Simulation summary

Q: What does HSE06@PBE give for Al$_{6}$P$_{5}$As (Pmm2)?
A: The calculated bandgap is 2.08 eV.

Q: What does PBE+D3(BJ) give for Ag$_{2}$NaSbS$_{4}$ (I$\bar{4}$2m)?
A: The calculated bandgap is 0.62 eV.

Task: estimate the PBE0@PBE result for AlGaB$_{2}$N$_{4}$(11$\bar{2}$0) surface (P3m1) (7.2 Å film).
Answer: calculated bandgap 4.15 eV

Q: What does HSE06@PBE give for Ge$_{4}$SnSiN$_{8}$ (P1)?
A: The calculated bandgap is 2.70 eV.

Q: What does DFT-LDA give for Fe$_{2}$MoTi(110) surface (P4/mmm) (6.3 Å film)?
A: The calculated bandgap is 0.00 eV.

Task: estimate the PBEsol+U result for Nb$_{2}$TiHfSr$_{4}$O$_{12}$ (I4/mmm).
Answer: calculated bandgap 0.00 eV

Q: What does HSEsol give for a freestanding sheet of Sb$_{2}$SeTe$_{2}$ (R3m) (2 layers)?
A: The calculated bandgap is 0.55 eV.
Experiment gives bulk Sb2SeTe2 (R-3m) a band gap of 0.34 eV (296 K, optical transmission).

Task: estimate the HSE06@PBE result for α-quartz SiO$_{2}$(0001) surface (P3$_{2}$21) (9.1 Å film).
Answer: calculated bandgap 5.54 eV
Measurements on bulk SiO2 (α-quartz, P3121) find a band gap of 8.9 eV.

Task: estimate the HSE06@PBE result for orthorhombic GeS (Pnma).
Answer: calculated bandgap 1.68 eV
In experiments on it, the band gap is 1.8 eV (orthorhombic).

Task: estimate the MS2 result for AuRbI$_{3}$ (C2/m).
Answer: calculated bandgap 0.51 eV
As measured, it has a band gap of 1.11 eV (distorted double perovskite, monoclinic, powder absorption spectroscopy).

Q: What does HSE06 hybrid DFT give for zinc-blende AlAs?
A: The calculated bandgap is 2.15 eV.
Experiment gives it a band gap of 2.2 eV (0 K).

Task: estimate the DFT-LDA result for a (100) film of InGaAlAs3 (about 8 Å thick ({100} on the underlying tetragonal axes), with P for the outermost As).
Answer: calculated bandgap 1.07 eV

Q: What does HSEsol give for WSTe (P6$_{3}$mc)?
A: The calculated bandgap is 0.88 eV.

Task: estimate the DFT (PBEsol) result for Li3InCo2O6 (C2/m).
Answer: calculated bandgap 0.93 eV

Task: estimate the DFT-LDA result for ordered W$_{0.5}$Mo$_{0.5}$Si$_{2}$ (Pmmn).
Answer: calculated bandgap 0.00 eV

Q: What does HSE06@PBE give for TlBS$_{3}$(010) surface (P2$_{1}$/c) (11.8 Å film)?
A: The calculated bandgap is 2.86 eV.